PBE+D3(BJ) gives hexagonal sodium antimonide an average volume per atom of 29 Å3/atom. Experimentally, it has a volume of 29.48 Å³/atom (diffraction). PBEsol predicts that Pt2Sn3 (space group P63/mmc) has an average volume per atom of 21 Å3/atom. Experimentally, Pt2Sn3 (P63/mmc) has a volume of 21.08 Å³/atom (diffraction).